Computed values

BaGe₂O₇Zr (C2)
functional: r²SCAN
hole mass mh at 12 degrees from [101]: 1.6 m_0
hole effective mass along the b axis: 2.8 m_0
hole mass mh at 11 degrees from [101̄]: 9.6 m_0

AlAuTe (C2/m)
functional: r2SCAN+rVV10
worst-axis resistivity scaling figure of merit ρ0 × λ: 144 ×10⁻¹⁶ Ω m²

Al₃CaNi (Pnma)
functional: r²SCAN
unscreened free-carrier plasma energy ħω_p: 3.62 eV
minimum unscreened ħω_p over polarizations: 2.81 eV
energy of the lowest plasmon mode: 14.37 eV
LSPR quality factor −ε′/ε″ (λ = 633 nm): 0.05
percentage of solar radiation absorbed by an opaque slab: 40 %
daylight transmittance of a 10 nm film: 25 %

Cu5Zn (C2/m)
functional: r²SCAN
worst-axis resistivity scaling figure of merit ρ0 × λ: 7.84 ×10⁻¹⁶ Ω m²

AsCaCo₂P (I4mm)
functional: r²SCAN
EFG tensor eigenvalue Vzz for Ca: -0.95 ×10²¹ V/m²
asymmetry parameter η of the Ca EFG tensor: 0.00
Ca NQCC (absolute value): 0.934 MHz
frequency of the uppermost Ca NQR line: 0.200 MHz
EFG tensor eigenvalue Vzz for Co: -2.02 ×10²¹ V/m²
asymmetry parameter η of the Co EFG tensor: 0.38

cobalt(II) oxide (R3̄m)
functional: r2SCAN+U
bulk elastic modulus: 194 GPa
experiment: CoO (Fm-3m): bulk modulus 183.3 GPa (298 K, adiabatic)

BiPd₅Sn (P4/mmm)
functional: r²SCAN
atomic volume: 18.0 Å³ per atom

Mn₃Cm₂Sb₃O₁₄ (C2/m)
functional: r2SCAN+U
first-neighbor distance r(Sb–O): 1.92 angstrom
first-neighbor distance r(Mn–O): 1.95 angstrom
shortest Cm–O bond length: 2.34 angstrom

CaGeSi (R-3m)
functional: r²SCAN
shear elastic modulus: 39.6 GPa
modulus of elasticity in tension: 98.0 GPa
Poisson's ratio ν: 0.24
theoretical density: 3.47 g/cm3
inverse volume compressibility: 61.0 GPa
universal anisotropy index (5G_V/GR + KV/KR − 6): 0.55

potassium hydroxide (P2₁/c)
functional: r²SCAN
atomic volume: 13.6 Å³ per atom
experiment: volume 14.04 Å³/atom (diffraction)

AlCu₂GeS₄ (I4̄2m)
functional: r²SCAN
unscreened free-carrier plasma energy ħω_p: 2.36 eV
minimum unscreened ħω_p over polarizations: 0.92 eV
energy of the lowest plasmon mode: 18.78 eV
interband absorption onset energy: 0.86 eV
percentage of solar radiation absorbed by an opaque slab: 74 %
daylight transmittance of a 10 nm film: 63 %

Ca₅Mg₆Y (Immm)
functional: r²SCAN
stiffness matrix element C11: 62.9 GPa
stiffness matrix element C12: 23.8 GPa
stiffness matrix element C13: 0.1 GPa
stiffness matrix element C22: 40.4 GPa
stiffness matrix element C23: 23.7 GPa
stiffness matrix element C33: 63.1 GPa

Ag₂BaF₈Ir (P2/m)
functional: HSE
calculated minimum direct band gap: 1.66 eV

AlMg₁₄Mn (Amm2)
functional: r²SCAN
average atomic basin volume of magnesium from Bader analysis: 13.3 Å3
average atomic basin volume of manganese from Bader analysis: 50.6 Å3
average atomic basin volume of aluminum from Bader analysis: 50.9 Å3

Cs2PbFeCl6 (Immm)
functional: r2SCAN+U+rVV10
net magnetic moment μ: 0.00 μB per atom

Pd₂RhS₂ (Ibam)
functional: r²SCAN
unscreened free-carrier plasma energy ħω_p: 3.29 eV
minimum unscreened ħω_p over polarizations: 3.16 eV
energy of the lowest plasmon mode: 20.22 eV
percentage of solar radiation absorbed by an opaque slab: 44 %
daylight transmittance of a 10 nm film: 21 %
width of the energy range where the principal components of Re ε differ in sign: 0.00 eV